Calculations on TiMo2CN2 (space group #164) (cell parameters taken from TiNb2CN2) with r²SCAN+rVV10 yield a calculated band gap of 0.00 eV.
With DFT (r2SCAN), we obtain for Zr3GeO8 (space group #47) (uniaxial strain ∥ [010]: +3%) a lattice constant a of 3.139 Å, a lattice constant b of 6.916 Å, a lattice constant c of 6.823 Å, a density of 5.318 g/cm³, a mean distance to the nearest neighbour of 2.040 Å and a shortest distance from Zr to its first shell of neighbours of 2.063 Å.
With PBE0, we obtain for MnCl3 (space group P3212) (remark: not the ground state) a calculated band gap of 2.29 eV.
With DFT (PBEsol), we obtain for Rb2CdSnIBr5 (space group #47) a density of 4.229 g/cm³, a mean distance to the nearest neighbour of 3.021 Å, a lattice constant a of 5.642 Å, a lattice constant b of 5.787 Å, a lattice constant c of 11.16 Å and a mean distance from the Cd site to its 6 nearest neighbours of 2.809 Å.
With SCAN, we obtain for fluorite-type CoSi2 (space group Fm-3m) a volume of 12.5 Å³ per atom. When it is measured, the volume is 12.87 Å³/atom (diffraction).
Calculations on ordered Ge0.875Sn0.125 (space group #156) with DFT (PBE) yield a volume of 25.4 Å³ per atom.
With PBE+D2, we obtain for δ1-molybdenum mononitride a density of states within about 0.2 eV of the Fermi level of 0.542 states/eV per atom and a mean Fermi velocity of 6.320 10⁵ m/s.
With GLLB-SC, we obtain for rock salt magnesium monosulfide (biaxial ε∥ = +1%, (001) plane) a hole mass (harmonic mean over directions) of 0.579 m_e.
With DFT (r2SCAN), we obtain for Ge2Au2Te5 (space group #164) (remark: doubtful) a density of states within about 0.2 eV of the Fermi level of 0.420 states/eV per atom.
Calculations on BaBF4I (space group #216) (cell parameters taken from SrBF4I) with PET-MAD-S 1.6 (machine-learned potential) (remark: without LO-TO splitting) yield a highest zone-center phonon of 1008 cm⁻¹.
Calculations on MgCuO2 (space group #187) (biaxial ε∥ = +2%, (0001) plane) with PBEsol+U yield a density of states within about 0.2 eV of the Fermi level of 0.310 states/eV per atom, a mean Fermi velocity of 3.548 10⁵ m/s and a mean in-plane stress, positive in tension of 4.524 GPa.
With DFT (PBE), we obtain for ordered Zr0.25Hf0.75O2 (space group #10) a calculated smallest direct gap of 3.611 eV.
Calculations on ordered Mg0.5Zn0.5Se (space group #115) (under biaxial strain of +1% in the (100) plane, other dimensions fixed) with PET-MAD-S 1.6 (machine-learned potential) yield an energy relative to the unstrained cell of 1.896 meV/atom and a mean in-plane stress, positive in tension of 1.217 GPa.
With SevenNet-0 (machine-learned potential), we obtain for iron platinum (FePt) (space group #187) (pressurized to 8 GPa) a volume of 13.6 Å³ per atom. In the lab, FePt (P4/mmm) at ambient pressure shows a volume of 13.80 Å³/atom (diffraction).
With rev-vdW-DF2, we obtain for macedonite (lead(II) titanate) a lowest optical phonon at the zone centre (negative if imaginary) of 89.26 cm⁻¹.
With DFT (r2SCAN), we obtain for BaAlSi (space group #187) (under biaxial strain of -1.5% in the (0001) plane, other dimensions fixed) a mean distance to the nearest neighbour of 2.822 Å, a shortest distance from Al to its first shell of neighbours of 2.446 Å and a longest distance from Al to its first shell of neighbours of 2.446 Å.
Calculations on antiperovskite Ca3SnO (space group Pm-3m) (+3.6% shear strain between [001] and [110]) with DFT-LDA yield a calculated band gap of 0.00 eV.
Calculations on ordered Sc0.5Al0.5N (space group #187) with DFT (r2SCAN) yield a formation energy of -1.62 eV per atom.
With DFT (PBE), we obtain for a two-dimensional structure of ordered InSe0.5S0.5 a calculated band gap of 1.48 eV.
Calculations on MnFeC2O6 (space group #148) with DFT (PBE) yield a formation energy of -1.31 eV per atom.
With PBE0@PBE, we obtain for γ-tellurium(IV) oxide (space group #19) a calculated smallest direct gap of 5.072 eV. Measurements on TeO2 (alpha-TeO2 (paratellurite), P41212) find a smallest direct gap of 3.79 eV (powder, diffuse reflectance spectroscopy).
With MACE-MPA-0 (machine-learned potential), we obtain for MnFeSn4 (space group I422) a volume of 19.7 Å³ per atom.
Calculations on ordered Hf0.6Zr0.4N (space group #71) (biaxial ε∥ = -2%, (100) plane) with DFT (r2SCAN) yield a volume of 11.4 Å³ per atom.
Calculations on fluorite-type PtAl2 (space group Fm-3m) with MS2 yield a density of states within about 0.2 eV of the Fermi level of 0.386 states/eV per atom and a mean Fermi velocity of 10.10 10⁵ m/s.